DFT results

r2SCAN gives Al5Pt4Ni [P3m1] (on the lattice of NiAg4Al5) a mean nearest-neighbor separation of 2.580 angstrom and a mean distance between the platinum site and the 12 closest atoms of 2.852 angstrom. r2SCAN gives NbTa2S4 [Pm] a mean density of states in a window of roughly ±0.4 eV centred on EF of 0.395 states/eV per atom. PBEsol+SOC gives γ-MnS [P63mc] (remark: not the ground state) a net magnetization of 2.44 Bohr magnetons per atom. rev-vdW-DF2 gives InBN2 [P-6m2] (on the lattice of GaBN2) a calculated bandgap energy of 0.00 eV. rev-vdW-DF2 predicts that Pb8SiC7 [P3m1] (at 2 GPa) has a V/N of 18.9 Å³/atom. MACE-MPA-0 (machine-learned potential) predicts that Pt3Pd3Cr2 [Fmmm] (remark: not the ground state) has an elastic-constant Debye temperature TD of 343.9 K. r²SCAN+D3(BJ) predicts that Ga2SeS [P-3m1] has a softest optical mode frequency at q = 0 (negative if unstable) of 15.45 1/cm. HSE06 gives Cu2Nb [I4/mmm] a V/N of 13.9 Å³/atom. r2SCAN predicts that Sn6AuPd [R-3] has a ΔHf of -0.06 eV per atom. PBEsol predicts that In2LaNaI6 [R3] has a B0 of 14 GPa. BEEF-vdW predicts that MnLaGe [P4/nmm] (+2% uniaxial strain along [001], other dimensions held) has a net magnetization of 0.63 Bohr magnetons per atom. optPBE-vdW predicts that GdPd2Si2 [I4/mmm] has a V/N of 17.6 Å³/atom. PET-OMat-S (machine-learned potential) gives AlInCu2Se4 [Aem2] a ΔHf of -0.50 eV per atom. r2SCAN predicts that CoNbHfGe2 [C2/m] (+2% biaxial strain in the (001) plane) has a lattice parameter a of 9.663 angstrom, a cell length b of 4.008 angstrom, a c lattice constant of 9.375 angstrom, a mass per unit volume of 9.900 g/cm³, a mean nearest-neighbor separation of 2.465 angstrom and a shortest Ge–X distance (X in the first shell) of 2.296 angstrom. In the lab, Lu2O3 (Ia-3) shows a band gap of 5.5 eV (optical edge). DD-RSH-CAM gives A-type lutetia a calculated Eg^dir of 6.745 eV. MACE-MPA-0 (machine-learned potential) predicts that Tl3Sc5 [P4/mmm] (remark: doubtful: it relaxed to a cell whose proportions differ from the given one's by over 8%) has a Hill-averaged shear modulus GH of 24.42 GPa, a Hill-averaged Young's modulus of 64.54 GPa, a C11 of 95.58 GPa, a C12 of 39.37 GPa, a C13 of 55.27 GPa and a C33 of 61.16 GPa. LDA predicts that Al5Ni3PtIr [P4mm] has a mean density of states in a window of roughly ±0.2 eV centred on EF of 0.337 states/eV per atom. PET-OMat-S (machine-learned potential) predicts that LaRuGa3 [I4mm] (remark: without LO-TO splitting) has a maximum zone-center phonon frequency (no LO-TO splitting) of 245 1/cm. HSE06+D3(BJ) predicts that C6H9N3S2 [P21] has a calculated bandgap energy of 2.77 eV. rev-vdW-DF2 predicts that RhSeBr [P3m1] has a softest optical mode frequency at q = 0 (negative if unstable) of 127.6 1/cm. MACE-MPA-0 (machine-learned potential) predicts that CuInO [P21/m] (remark: doubtful: it relaxed to a cell whose proportions differ from the given one's by over 8%) has a ΔHf of -0.57 eV per atom. r2SCAN gives In2Mg2O3Te2 [P-3m1] (remark: doubtful: it includes the strain energy of another functional's geometry) a ΔHf of -1.42 eV per atom. MS-PBEl gives CuCoRuTi3 [I4/mmm] (I4/mmm order with 100% unlike pairs) a mean density of states in a window of roughly ±0.4 eV centred on EF of 0.760 states/eV per atom, an electron spin polarization in an energy window around EF of 18.48 % and a maximum site-projected spin moment of 1.223 μB. r2SCAN gives Mn3Ge [P63/mmc] (remark: doubtful) a V/N of 13.8 Å³/atom. PET-OMat-S (machine-learned potential) gives Ni9Mn2Hf [P4/mmm] (-0.75% uniaxial strain along [100]) a V/N of 11.8 Å³/atom. PET-OMAD-S (machine-learned potential) predicts that Sc5RhAg4 [P4/mmm] has a B0 of 94 GPa. PBEsol gives CoK2Te2 [Ibam] (spins ferromagnetic) a lattice parameter a of 7.231 angstrom, a cell length b of 13.90 angstrom, a c lattice constant of 6.512 angstrom, a mass per unit volume of 3.982 g/cm³ and a mean nearest-neighbor separation of 2.910 angstrom. LAK gives SnCdPb2S4 [P4mm] a calculated bandgap energy of 0.17 eV. r2SCAN predicts that Cd5Hg2STe6 [Cm] has an electron effective mass m* of 0.06 m₀. PBEsol+DMFT gives Ru2CuAg3 [Amm2] (+1.5% biaxial strain in the (001) plane) a largest persistent d-electron local moment in the paramagnet of 0.920 μB, a max. d-shell μ_inst of 1.762 μB and a quasiparticle mass enhancement 1/Z of 1.902. PBEsol predicts that AlIrLu [P-62m] has a mean density of states in a window of roughly ±0.2 eV centred on EF of 0.632 states/eV per atom. PBEsol predicts that RbCsI2O6 [Pm] has a strong-absorption onset (α = 10 μm⁻¹) of 3.254 eV, an optical reflectivity at a wavelength of 589 nm of 14.87 %, a refractive index at 589 nm of 2.255, a k (589 nm) of 0.000, a refractive index at 193 nm of 1.883 and a k (193 nm) of 0.668.